Simulation summary

MgSi2P2Cl2 (R-3m)
functional: r²SCAN+rVV10
average volume per atom: 21 Å³ per atom

Al2SnO5 (P2/m)
functional: r2SCAN
formation energy: -2.6 eV/atom

SrS2O6 (R-3)
functional: r2SCAN
formation energy: -1.8 eV/atom

MgGeO3 (R3c)
functional: r²SCAN+U
average volume per atom: 9 Å³ per atom
experiment: MgGeO3 (C2/c): volume = 10.88 Å³/atom (293 K, diffraction)

Ca2FePdH6 (C2/m)
functional: Boltzmann transport with scattering in proportion to the density of states (r²SCAN's bands fitted to HSE06's, with spin-orbit coupling)
S (n-type, 10²¹ cm⁻³, 600 K, 1/τ ∝ DOS): -50 μV/K
thermoelectric power for 10²¹ holes/cm³ at 600 K assuming a relaxation time inversely proportional to the density of states: 115 μV/K

Cu2MoO4 (P2/c), temperature: 900, bands: hse06, carriers: holes, doping: 19
functional: phonons at Γ and the response to a field (r²SCAN+U)
static dielectric constant used in AMSET: 11.9
effective polar optical phonon energy: 51 meV

Bi2TiO5 (Cmc21)
functional: DD-RSH-CAM with spin-orbit coupling
calculated DD-RSH-CAM minimum direct gap minus fundamental gap: 0.02 eV

SbPS4 (C2)
functional: r²SCAN, static, by perturbation theory
maximum static SHG coefficient for parallel polarizations: 62.42 pm/V
powder-averaged static SHG coefficient: 37.57 pm/V

Sr4Ti4O11 (Amm2)
functional: r²SCAN+DMFT at 600 K with no U on the anions
ratio of DMFT to DFT optical spectral weight up to 0.5 eV: 58 %
DMFT luminous transmittance of a 10 nm thick film: 80 %
DMFT solar absorptance of a flat metal surface: 83 %
DMFT-calculated linear absorption coefficient for 633 nm light: 13.8 per μm
reflectance at a wavelength of 633 nm from dynamical mean-field theory: 16 %
paramagnetic gap from the DMFT optics calculation: 0.0 eV

Be2TeO5 (C2/c)
functional: r2SCAN
calculated band gap: 3.4 eV

InGeS3 (P-31m)
functional: HSE06 with spin-orbit coupling where it matters, at 300 K
m*_DOS,h (HSE06): 4.01 m_e

Cu2SiO3 (Cmc21)
functional: HSE06
calculated lowest direct bandgap: 3.21 eV

Ti5Si4(021) (Pnma)
functional: r2SCAN
electron work function: 4.1 eV

BaSrLa2O4(102) (P4/mmm)
functional: r2SCAN
remark: perhaps lowered by a distortion
surface energy per unit area: 0.7 J/m²

Pa3Rh3Sb4 (I-43d)
functional: r2SCAN
total magnetic moment per atom: 0.0 Bohr magnetons per atom

RbGe3As3 (Pnma)
functional: r2SCAN
bulk elastic modulus: 21 GPa

Hf4Te3Se5 (Pm), temperature: 300, bands: hse06
functional: Boltzmann transport at a constant relaxation time (r²SCAN's bands fitted to HSE06's, with spin-orbit coupling)
Seebeck coefficient α (no doping, 300 K): 185 μV/K

InTaO2F2 (P4/mmm)
functional: HSE06
average volume per atom: 17 Å³ per atom

NbGaAl4 (P6322), spin-orbit: if heavy
functional: anisotropic Eliashberg theory in r²SCAN
anisotropic Eliashberg T_c (r2SCAN, with any spin-orbit correction): 18.0 K

Ca4Ti2Ta3N9 (P2/m)
functional: r2SCAN
average volume per atom: 12 Å³ per atom

ilmenite-type NiTiO3
functional: r2SCAN
calculated band gap: 2.4 eV

YSb3Te7Se2 (C2221)
functional: HSE06
calculated lowest direct bandgap: 1.20 eV
calculated band gap in the presence of spin-orbit coupling: 0.89 eV

MnCo4In11 (P2/m)
functional: r2SCAN
calculated band gap: 0.0 eV

YGaTe2 (R-3m)
functional: r²SCAN+rVV10
formation energy: -1.1 eV/atom